DFT results

According to DFT (r2SCAN), inverse perovskite Ti3InN has an average volume per atom of 15 Å^3/atom.

According to DFT (r2SCAN), rubidium perchlorate (space group Pnma, No. 62) has an average volume per atom of 16 Å^3/atom. Experimentally, it has a volume of 16.82 Å³/atom (diffraction).

According to DFT (r2SCAN), NaBe4TaO7 (space group F-43m, No. 216) has an average volume per atom of 9 Å^3/atom.

At the r2SCAN+rVV10 level, LiSbP2Se6 (space group P2_1/c, No. 14) shows an average volume per atom of 24 Å^3/atom.

At the DFT (r2SCAN) level, CaGeSe2 (space group P2_1/m, No. 11) shows an average volume per atom of 30 Å^3/atom.

At the DFT (r2SCAN) level, BaSr2 (space group Immm, No. 71) shows an average volume per atom of 60 Å^3/atom.

According to r2SCAN+rVV10, Cs2TeI2Cl4 (space group I4/mmm, No. 139) has an average volume per atom of 36 Å^3/atom.

At the r2SCAN+rVV10 level, thallium(I) orthoborate (space group P6_3/m, No. 176) shows an average volume per atom of 19 Å^3/atom. When it is measured, the volume is 20.09 Å³/atom (diffraction).

According to DFT (r2SCAN), ThAg2Cd (space group Fm-3m, No. 225) has an average volume per atom of 23 Å^3/atom.

According to r2SCAN+rVV10, SrPb2I6 (space group P321) has an average volume per atom of 38 Å^3/atom.

According to r2SCAN+rVV10, CrSiSe3 (space group R-3, No. 148) has an average volume per atom of 22 Å^3/atom.

According to DFT (r2SCAN), PbThO3 (space group P4/mmm, No. 123) has an average volume per atom of 16 Å^3/atom.

According to hybrid DFT (HSE06), Li2Pt (space group Fm-3m) has an average volume per atom of 17 Å^3/atom. Measurements on Li2Pt (P6/mmm) find a volume of 13.46 Å³/atom (diffraction).

According to DFT (r2SCAN), LiLa2Ga (space group Fm-3m, No. 225) has an average volume per atom of 27 Å^3/atom.

At the DFT (r2SCAN) level, Ba2ThMn2As4 (space group R-3m, No. 166) shows an average volume per atom of 28 Å^3/atom.

According to DFT (r2SCAN), zavaritskite (bismuthyl fluoride) (space group P4/nmm, No. 129) has an average volume per atom of 14 Å^3/atom. Measurements on BiOF (P4/nmm) find a volume of 14.66 Å³/atom (diffraction).

At the r2SCAN+rVV10 level, L10 PdZn (space group P4/mmm) shows an average volume per atom of 14 Å^3/atom. As measured, it has a volume of 14.06 Å³/atom (diffraction).

According to HSE06+D3, platinum disulphide (space group P-3m1, No. 164) has an average volume per atom of 17 Å^3/atom. Experimentally, it has a volume of 18.26 Å³/atom (diffraction).

At the DFT (r2SCAN) level, CsLaP4O12 (space group P2_1, No. 4) shows an average volume per atom of 17 Å^3/atom. As measured, it has a volume of 16.23 Å³/atom (293 K, diffraction).

According to DFT (PBEsol), dibasic sodium phosphate (space group Pmn2_1, No. 31) has an average volume per atom of 13 Å^3/atom.

At the DFT (r2SCAN) level, NaAg2Sb (space group Cmcm) shows an average volume per atom of 24 Å^3/atom.

According to DFT (r2SCAN), PbNbS2 (space group P6_3/mmc, No. 194) has an average volume per atom of 21 Å^3/atom.

At the DFT (r2SCAN) level, Cs2LiGaF6 (space group P4/nmm, No. 129) shows an average volume per atom of 16 Å^3/atom. Measurements on Cs2LiGaF6 (P-3m1) find a volume of 17.20 Å³/atom (diffraction).

At the DFT (PBEsol) level, YbAuSb (space group P63mc) shows an average volume per atom of 23 Å^3/atom. In experiments on YbAuSb (P63mc), the volume is 22.87 Å³/atom (diffraction).

According to DFT (LDA), Pt5Sn2Bi4 (space group R-3m, No. 166) has an average volume per atom of 23 Å^3/atom.

At the r2SCAN+rVV10 level, Rb2CS3 (space group Fmm2, No. 42) shows an average volume per atom of 34 Å^3/atom.

According to DFT (r2SCAN), ZrSiAs (space group P4/nmm, No. 129) has an average volume per atom of 18 Å^3/atom.

According to DFT (r2SCAN), CaCu5-type YFe5 (space group P6/mmm, No. 191) has an average volume per atom of 15 Å^3/atom. Experimentally, it has a volume of 13.90 Å³/atom (diffraction).

According to r2SCAN+rVV10, alpha-gold monoselenide (space group C2/m, No. 12) has an average volume per atom of 23 Å^3/atom. In the lab, it shows a volume of 23.11 Å³/atom (diffraction).

According to DFT (r2SCAN), wurtzite BeS (space group P63mc) has an average volume per atom of 14 Å^3/atom.

According to DFT (PBEsol), RbAuH2 (space group P6_3/mmc, No. 194) has an average volume per atom of 24 Å^3/atom.

According to DFT (PBEsol), Li2HfN2 (space group P-3m1) has an average volume per atom of 10 Å^3/atom.